Simulation summary

| Formula | Space group | Case | experimental value | Functional | Result |
|---|---|---|---|---|---|
| CuPS | Pbcn, #60 | - | - | r²SCAN | energy of formation -0.30 eV/atom |
| Rh2InBi2 | P-3m1 | - | - | GGA-PBEsol | energy of formation -0.19 eV/atom |
| Al$_{7}$CrTa$_{16}$O$_{48}$ | Cmmm, #65 | - | - | r²SCAN | net moment 0.07 μB/atom |
| germanium(II) sulfide | P4$_{2}$/n, #86 | - | GeS (Pnma): smallest direct gap = 1.59 eV (single crystal, 295 K, photoreflectance), band gap = 1.59 eV (single crystal, room-temperature absorption) | HSE | calculated least direct gap 1.77 eV; calculated band gap with spin-orbit coupling 1.60 eV |
| Y$_{23}$AgAl$_{8}$O$_{48}$ | Pm, #6 | - | - | r²SCAN | volume 13.1 Å³/atom |
| InGaAs2 | F-43m | - | Ga0.5In0.5As (alloy): band gap = 0.8 eV (polycrystal, 100 K, direct, n = 5e16 to 2.5e18 cm-3, photoconductivity) | HSE | calculated band gap 0.50 eV |
| BaHgSe$_{2}$ | I4/mcm, #140 | (112) face | - | the study of adsorption in HSE06+D4 (starting from r²SCAN+rVV10's structures) | adsorption energy of O by HSE06+D4 1.69 eV; adsorption energy of S by HSE06+D4 0.45 eV; adsorption energy of O less that of S by HSE06+D4 1.24 eV |
| η-AuSn$_{4}$ | Ccce, #68 | - | - | r²SCAN+rVV10 | bulk modulus 65 GPa |